Computed values

Formula & Space group & Case & observed & Theory & Result \\
\hline
KAlGeO$_{4}$ & P31c & - & - & DFT-PBEsol & lattice constant a 5.239 Å; lattice constant c 9.059 Å \\
CaFeSi$_{2}$O$_{6}$ hedenbergite & - & - & a = 9.843, b = 9.007, c = 5.24 Å (1.4 K, powder neutron diffraction, on the paper's own axes) & DFT-PBEsol & lattice constant a 9.937 Å; lattice constant b 8.839 Å; lattice constant c 5.182 Å; β of the conventional cell 103.8 ° \\
15R-SiC & R3m & Al substituting for Si (site 3 of 5), 6.67% Al & - & DFT-PBEsol & lattice constant a 3.088 Å; lattice constant c 37.93 Å; mean distance from the doped site to its 4 nearest neighbours 1.984 Å; change in volume per atom 1.088 % \\
Hf4TiC5 & C2/m & Nb substituting for Hf (site 2 of 2), 1 in 12 & - & DFT-r2SCAN & lattice constant a 5.607 Å; lattice constant b 3.237 Å; lattice constant c 13.29 Å; mean distance from the doped site to its 6 nearest neighbours 2.264 Å; change in volume per atom -0.780 % \\
SrSnO3 & Imma & N substituting for O (3-fold site), 1 in 24 & - & DFT-r2SCAN & lattice constant a 5.739 Å; lattice constant b 8.076 Å; lattice constant c 5.766 Å; mean distance from the doped site to its 2 nearest neighbours 2.094 Å; change in volume per atom 0.751 % \\
3R-CuInO$_{2}$ & - & - & a = 3.292, c = 17.388 Å (delafossite) & DFT-PBE & lattice constant a 3.347 Å; lattice constant c 17.57 Å; density 6.147 g/cm³; mean distance to the nearest neighbour 1.949 Å; shortest distance between two atoms 1.863 Å \\
MoSeTe & P3m1 & - & - & rev-vdW-DF2 & lattice constant a 3.418 Å; lattice constant c 27.07 Å; density 7.335 g/cm³; mean distance to the nearest neighbour 2.611 Å; mean spacing of the layers 6.768 Å \\
GaBAs$_{2}$ & R3m & - & - & DFT-PBE & lattice constant a 3.736 Å; lattice constant c 18.66 Å \\